BaCuSi (space group P-6m2) by r2SCAN+D3(BJ) → cell volume per atom 24.6 A^3/atom
ordered Cs₁.₅Rb₀.₅PdTe₂ (space group No. 5), at 2 gigapascals by GGA-PBEsol → cell volume per atom 33.8 A^3/atom
BaAgIn2 (space group R3m) by PET-OMAD-S (machine-learned potential) → cell volume per atom 29.8 A^3/atom
KTlPb₂Br₆ (potassium thallium lead bromide) (space group No. 146) by GGA-PBEsol → cell volume per atom 37.3 A^3/atom
ordered In₀.₂₅Ga₀.₅Al₀.₂₅P (space group No. 111) by r2SCAN-L → cell volume per atom 21.6 A^3/atom
intermetallic ZrTiRh (space group No. 129) by r²SCAN → cell volume per atom 17.3 A^3/atom
cubic Laves phase LaRu₂ by HSE → cell volume per atom 18.6 A^3/atom; vs experimental value: volume 19.10 Å³/atom (diffraction)
intermetallic Ag₂ZnGa (space group No. 65) by BEEF-vdW → cell volume per atom 17.7 A^3/atom